At the GGA-PBEsol level, InGa4AlSb6 (R3) shows a density ρ of 5.385 g/cm³, a mean distance to the closest neighbouring atom of 2.660 Å, an a-axis length of 7.552 Å, a lattice parameter c of 21.56 Å and an average nearest-neighbor distance at the 4-coordinate Sb site of 2.680 Å.
At the GGA-PBEsol level, rock-salt InN (Fm-3m, no. 225) shows a density ρ of 8.491 g/cm³, a mean distance to the closest neighbouring atom of 2.327 Å, an a-axis length of 4.654 Å and an average nearest-neighbor distance at the 6-coordinate N site of 2.327 Å. When InN (wurtzite, P63mc) is measured, the density is 6.88 g/cm³ (300 K).
According to GGA-PBE, cubic Mn (Im-3m, no. 229) (remark: not the ground state) has a density ρ of 8.361 g/cm³, a mean distance to the closest neighbouring atom of 2.420 Å, an a-axis length of 2.794 Å and an average nearest-neighbor distance at the 8-coordinate Mn site of 2.420 Å. Measurements on Mn (bcc) find a density of 7.44 g/cm³ (293 K).
At the GGA-PBEsol level, Rb2MoCl6 (Fm-3m) shows a density ρ of 3.307 g/cm³, a mean distance to the closest neighbouring atom of 2.619 Å, an a-axis length of 9.876 Å and an average nearest-neighbor distance at the 6-coordinate Mo site of 2.369 Å. As measured, it has a = 9.99 Å (K2PtCl6 type, X-ray powder diffraction).
According to GGA-PBEsol, tetragonal NdOCl (P4/nmm, no. 129) has a density ρ of 6.195 g/cm³, a mean distance to the closest neighbouring atom of 2.553 Å, an a-axis length of 3.957 Å, a lattice parameter c of 6.701 Å and an average nearest-neighbor distance at the 18-coordinate Cl site of 3.375 Å. Experiment gives it a = 4.025, c = 6.784 Å.
At the GGA-PBE level, cubic AlN (F-43m, no. 216) (-2% uniaxial strain along [001]) shows a density ρ of 3.213 g/cm³, a mean distance to the closest neighbouring atom of 1.902 Å, a distance from aluminum to the closest atom in its first coordination shell of 1.902 Å, a longest Al bond length in the first coordination shell of 1.902 Å and a mean strain normal to the load axis of 0.715 %. As measured, unstrained AlN (hexagonal, P63mc) has a density of 3.28 g/cm³.
According to GGA-PBE, cubic VMn2Sn (Fm-3m, no. 225) (remark: doubtful) has a density ρ of 8.488 g/cm³, a mean distance to the closest neighbouring atom of 2.609 Å, an a-axis length of 6.025 Å and an average nearest-neighbor distance at the 8-coordinate Mn site of 2.609 Å.
According to rev-vdW-DF2, HgBiS2 (P3m1) has a density ρ of 6.277 g/cm³, a mean distance to the closest neighbouring atom of 2.701 Å, an a-axis length of 4.535 Å, a lattice parameter c of 7.037 Å and an average nearest-neighbor distance at the 3-coordinate Hg site of 2.704 Å.
According to LDA, BaSrNb2O6 (Fm-3m) has a density ρ of 6.504 g/cm³, a mean distance to the closest neighbouring atom of 2.173 Å, an a-axis length of 8.029 Å and an average nearest-neighbor distance at the 6-coordinate Nb site of 2.007 Å.
According to GGA-PBE, cubic Ti3Sb (-2.4% uniaxial strain along [001]) has a density ρ of 6.269 g/cm³, a mean distance to the closest neighbouring atom of 2.650 Å, a distance from antimony to the closest atom in its first coordination shell of 2.873 Å, a longest Sb bond length in the first coordination shell of 2.929 Å and a mean strain normal to the load axis of 0.706 %.
At the GGA-PBEsol level, rock-salt PbSe (Fm-3m) shows a density ρ of 8.398 g/cm³, a mean distance to the closest neighbouring atom of 3.047 Å, an a-axis length of 6.094 Å and an average nearest-neighbor distance at the 6-coordinate Pb site of 3.047 Å. In experiments on it, the density is 8.1 g/cm³ (clausthalite, cubic, single crystal) and a = 6.124 Å.
At the GGA-PBE level, tetragonal TeMoO6 (P4mm, no. 99) shows a density ρ of 4.733 g/cm³, a mean distance to the closest neighbouring atom of 1.862 Å, an a-axis length of 5.370 Å and an average nearest-neighbor distance at the 5-coordinate Te site of 1.919 Å.
According to rev-vdW-DF2, MgFeSn2H6 (Amm2) has a density ρ of 4.735 g/cm³, a mean distance to the closest neighbouring atom of 1.693 Å, an a-axis length of 5.228 Å, a b-axis length of 3.237 Å, a lattice parameter c of 13.41 Å and an average nearest-neighbor distance at the 4-coordinate Fe site of 1.649 Å.
According to GGA-PBE, cubic Ag3NO4 (P-43n, no. 218) has a density ρ of 6.418 g/cm³, a mean distance to the closest neighbouring atom of 1.774 Å, an a-axis length of 5.923 Å and an average nearest-neighbor distance at the 4-coordinate N site of 1.402 Å.
At the GGA-PBE level, orthorhombic Ba2SnTiO6 (Pmm2, no. 25) shows a density ρ of 6.336 g/cm³, a mean distance to the closest neighbouring atom of 2.155 Å, an a-axis length of 4.110 Å, a b-axis length of 8.165 Å, a lattice parameter c of 4.195 Å and an average nearest-neighbor distance at the 8-coordinate Ba site of 2.893 Å.
According to GGA-PBE, Os2HgZn4Ga (R-3m) has a density ρ of 12.55 g/cm³, a mean distance to the closest neighbouring atom of 2.643 Å, an a-axis length of 4.391 Å, a lattice parameter c of 21.69 Å and an average nearest-neighbor distance at the 8-coordinate Hg site of 2.718 Å.
According to GGA-PBE, rhombohedral VBiAl2O6 (R3, no. 146) has a density ρ of 6.394 g/cm³, a mean distance to the closest neighbouring atom of 1.955 Å, an a-axis length of 5.222 Å, a lattice parameter c of 13.52 Å and an average nearest-neighbor distance at the 6-coordinate V site of 2.076 Å.
According to GGA-PBEsol, Si2HfMo2N5 (R3m) has a density ρ of 8.888 g/cm³, a mean distance to the closest neighbouring atom of 2.009 Å, an a-axis length of 2.803 Å, a lattice parameter c of 40.91 Å and an average nearest-neighbor distance at the 6-coordinate Hf site of 2.320 Å.
According to GGA-PBE, orthorhombic TiVCo2 (Pmm2, no. 25) has a density ρ of 7.231 g/cm³, a mean distance to the closest neighbouring atom of 2.500 Å, an a-axis length of 2.702 Å, a b-axis length of 4.154 Å, a lattice parameter c of 4.433 Å and an average nearest-neighbor distance at the 14-coordinate V site of 2.711 Å.
At the GGA-PBE level, Pb2MgSeTe2 (P-3m1) shows a density ρ of 6.976 g/cm³, a mean distance to the closest neighbouring atom of 3.061 Å, an a-axis length of 4.420 Å, a lattice parameter c of 10.88 Å and an average nearest-neighbor distance at the 6-coordinate Mg site of 3.021 Å.
At the r²SCAN level, monoclinic ScInSiGeO7 (C2, no. 5) (C2 order with 0% unlike pairs) shows a density ρ of 4.578 g/cm³, a mean distance to the closest neighbouring atom of 1.758 Å, an a-axis length of 10.40 Å, a b-axis length of 8.680 Å, a lattice parameter c of 6.638 Å and a β (conventional cell) of 115.7 deg.
At the GGA-PBEsol level, hexagonal K2CdZnBi2 (P-6m2, no. 187) shows a density ρ of 5.370 g/cm³, a mean distance to the closest neighbouring atom of 3.107 Å, an a-axis length of 4.804 Å, a lattice parameter c of 10.43 Å and an average nearest-neighbor distance at the 3-coordinate Bi site of 2.774 Å.
According to r²SCAN, CsCl-type CsI (Pm-3m, no. 221) has a density ρ of 4.393 g/cm³, a mean distance to the closest neighbouring atom of 3.996 Å, an a-axis length of 4.614 Å and an average nearest-neighbor distance at the 8-coordinate I site of 3.996 Å. In experiments on it, the density is 4.52 g/cm³ (single crystal, 293 K) and a = 4.56 Å (CsCl type).
At the GGA-PBE level, tetragonal EuRh2As2 (I4/mmm, no. 139) shows a density ρ of 8.803 g/cm³, a mean distance to the closest neighbouring atom of 2.625 Å, an a-axis length of 4.063 Å, a lattice parameter c of 11.60 Å and an average nearest-neighbor distance at the 4-coordinate Rh site of 2.472 Å. As measured, EuRh2As2 (I4/mmm) has a = 4.075, c = 11.295 Å (tetragonal ThCr2Si2 type, single crystal, 298 K, X-ray diffraction).
At the GGA-PBE level, cubic In6PtGe2O9 (Fm-3m, no. 225) (+1% biaxial strain in the (001) plane) shows a density ρ of 7.228 g/cm³, a mean distance to the closest neighbouring atom of 2.056 Å, a distance from oxygen to the closest atom in its first coordination shell of 1.783 Å, a longest O bond length in the first coordination shell of 2.657 Å and a strain perpendicular to the (001) plane of -1.132 %.
According to GGA-PBEsol, AlCoNi (I4mm) has a density ρ of 7.184 g/cm³, a mean distance to the closest neighbouring atom of 2.433 Å, an a-axis length of 2.760 Å and an average nearest-neighbor distance at the 12-coordinate Al site of 2.543 Å.
According to PBE+D3(BJ), AuGaBr4 (C2/m) has a density ρ of 5.656 g/cm³, an a-axis length of 13.21 Å, a b-axis length of 3.921 Å, a lattice parameter c of 7.244 Å, a β (conventional cell) of 113.4 deg and an average nearest-neighbor distance at the 6-coordinate Ga site of 2.635 Å.
According to GGA-PBEsol, rhombohedral SnSi3 (R3m, no. 160) has a density ρ of 3.613 g/cm³, a mean distance to the closest neighbouring atom of 2.411 Å, an a-axis length of 4.034 Å, a lattice parameter c of 19.86 Å and an average nearest-neighbor distance at the 4-coordinate Sn site of 2.543 Å.
At the GGA-PBE level, CrMnPt2Cd2 (R3m) (remark: not the ground state) shows a density ρ of 9.715 g/cm³, a mean distance to the closest neighbouring atom of 2.709 Å, an a-axis length of 4.448 Å, a lattice parameter c of 21.60 Å and an average nearest-neighbor distance at the 10-coordinate Mn site of 2.969 Å.
At the GGA-PBEsol level, fcc Ni shows a density ρ of 9.391 g/cm³, a mean distance to the closest neighbouring atom of 2.448 Å, an a-axis length of 3.463 Å and an average nearest-neighbor distance at the 12-coordinate Ni site of 2.448 Å. Measurements on it find a density of 8.9 g/cm³ (cubic, 293 K) and a = 3.52 Å.
According to GGA-PBE, tetragonal WSi2 has a density ρ of 9.713 g/cm³, a mean distance to the closest neighbouring atom of 2.612 Å, an a-axis length of 3.230 Å, a lattice parameter c of 7.868 Å and an average nearest-neighbor distance at the 10-coordinate W site of 2.629 Å. Experiment gives it a density of 9.87 g/cm³ (tetragonal, theoretical density) and a = 3.212, c = 7.88 Å (tetragonal).
At the GGA-PBEsol level, tetragonal SrHfO3 (I4/mcm) shows a density ρ of 7.725 g/cm³, a mean distance to the closest neighbouring atom of 2.174 Å, an a-axis length of 5.715 Å, a lattice parameter c of 8.270 Å and a smallest separation between any hafnium atom and another atom of 2.068 Å. In experiments on SrHfO3 (orthorhombic perovskite, Pnma), the density is 7.6 g/cm³.